Computed values

Sr2AlGe3 (Pnma, orthorhombic) / r2SCAN meta-GGA / bulk modulus 48 GPa
Ta2Pd3Se8 (Pbam) / r²SCAN+rVV10 / bulk modulus 35 GPa
Zr6CoAs2 (P-62m) / r²SCAN+rVV10 / bulk modulus 134 GPa
Fe5B3 (I4/mcm, tetragonal) / r2SCAN meta-GGA / bulk modulus 228 GPa
Mo2Ir2PtB5 (Amm2) / r2SCAN meta-GGA / bulk modulus 296 GPa
Cu2GeTe2Se (Imm2, orthorhombic) / r2SCAN meta-GGA / bulk modulus 59 GPa
BaSm4Si3O12Se (P-6, hexagonal) / r2SCAN meta-GGA / bulk modulus 121 GPa
AgAl5 (P-3m1, trigonal) / r2SCAN meta-GGA / bulk modulus 96 GPa
W5MnB18 (P3m1, trigonal) / DFT-LDA / bulk modulus 304 GPa
Sr2Fe2O5 (Fmmm, orthorhombic) / r²SCAN+U / bulk modulus 122 GPa
Ra3Bi2O8 (R-3m, rhombohedral) / r2SCAN meta-GGA / bulk modulus 63 GPa
Li8As2Se (Immm, orthorhombic) / r²SCAN+rVV10 / bulk modulus 38 GPa
La2Ni4ZnSi3 (P4mm, tetragonal) / r2SCAN meta-GGA / bulk modulus 111 GPa
pyrochlore Ca2Sb2O7 / r²SCAN+rVV10 / bulk modulus 167 GPa [experiment: Ca2Sb2O7 (Imma): bulk modulus = 154.6 GPa (295 K, high-pressure X-ray diffraction to 9.23 GPa)]
Mn2VGe (F-43m, cubic) / r2SCAN meta-GGA / bulk modulus 104 GPa
HgZnTe2 (P-4m2) / r2SCAN meta-GGA / bulk modulus 45 GPa
Y24Al7RuO48 (Cm) / r2SCAN meta-GGA / bulk modulus 151 GPa
Ga2Al2SiO8 (C2/m, monoclinic) / r2SCAN meta-GGA / bulk modulus 193 GPa
KBi5Nb4O18 (Cm, monoclinic) / r²SCAN+rVV10 / bulk modulus 66 GPa
face-centered cubic Au / r²SCAN+rVV10 / bulk modulus 168 GPa [experiment: bulk modulus = 167 GPa (fcc, 298 K)]
Y4Al2O9 (P21/c) / r2SCAN meta-GGA / bulk modulus 143 GPa
MgCd3Te4 (P-43m) / r²SCAN+rVV10 / bulk modulus 42 GPa
Pt31ZrS32 (Imm2, orthorhombic) / r2SCAN meta-GGA / bulk modulus 136 GPa
Sr3Ir (P-31m) / r²SCAN+rVV10 / bulk modulus 16 GPa
BaZn2O3 (Cmc2_1, orthorhombic) / r²SCAN+rVV10 / bulk modulus 103 GPa
Y24Al7IrO48 (P1, triclinic) / r2SCAN meta-GGA / bulk modulus 149 GPa
12R-Ba4CeMn3O12 / r²SCAN+U / bulk modulus 124 GPa
LuCo2 (P6_3/mmc, hexagonal) / r2SCAN meta-GGA / bulk modulus 125 GPa
SmCo4B (P6/mmm, hexagonal) / r2SCAN meta-GGA / bulk modulus 162 GPa
AgZnInSe3 (C222_1, orthorhombic) / r²SCAN+rVV10 / bulk modulus 59 GPa
Ti5Nb2O14 (Cmmm, orthorhombic) / r2SCAN meta-GGA / bulk modulus 228 GPa
KNaS3 (Cmc2_1, orthorhombic) / r²SCAN+rVV10 / bulk modulus 18 GPa